PBEsol gives Ta3NbZn4 [I4mm] a N(E) within ~0.4 eV of EF of 0.802 states/eV per atom, a max. Γ phonon freq. (computed cell) of 205.3 cm⁻¹ and a ΔH_mix relative to TaZn (P4/nmm) and NbZn (P4/nmm) of 0.534 meV atom⁻¹.
PBEsol gives Ag substituting for Fe in bcc Fe [Im-3m] (1 in 32) (remark: doubtful) a total magnetization of the cell of 66.22 Bohr magnetons.
HSE06 predicts that the (001) surface of RbInPo [Cmcm] (5.5 Å film) has a computed band gap of 1.40 eV.
r2SCAN+SOC gives Ti2Pt3Zn2(0001) [R-3m] (19.9 Å film) an E_vac − EF of 4.47 eV.
SCAN+rVV10 gives the (110) surface of WMoPt4 [P4/mmm] (5.8 Å film) a N(E) within ~0.2 eV of EF of 0.881 states/eV per atom.
GW (G0W0@r2SCAN) gives ordered GaTe0.5Se0.5 [P63mc] a computed lowest direct bandgap of 1.575 eV. Experiment gives GaTe0.5Se0.5 (alloy, monoclinic, C2/m) a band gap of 1.8 eV (nanostructure, photoluminescence).
PBEsol predicts that a neutral vacant Ga site (site 2 of 3) in ordered In0.5Ga0.375Al0.125P [Pm] (32-atom cell, from the pure elements) has a defect formation energy of 4.02 eV.
HSE06 predicts that ZrVSe4(001) [P21] (13.1 Å film) (remark: doubtful: it includes the strain energy of another functional's geometry) has a γ_surf of 0.92 J m-2.
r2SCAN+rVV10 predicts that Mg substituting for Al in Mn2AlB2 MAB phase [Cmmm] (1 in 5) has a N(E) within ~0.4 eV of EF of 0.347 states/eV per atom, an electron spin polarization in an energy window around EF of 25.44 %, a total magnetization of the cell of 3.978 Bohr magnetons and a maximum local spin moment of 0.983 Bohr magnetons.
r2SCAN predicts that AgAl3(010) [Pmmn] (4.0 Å film) (remark: doubtful) has a N(E) within ~0.2 eV of EF of 0.502 states/eV per atom.
r2SCAN gives neutral antisite Zn on the Ca sublattice in Ca2Zn6Si3 [P31m] (33-atom cell, from the pure elements) (remark: doubtful: it includes the strain energy of another functional's geometry) a defect formation energy of 3.48 eV.
LDA predicts that YGeS [P4/nmm] has a N(E) within ~0.2 eV of EF of 0.342 states/eV per atom.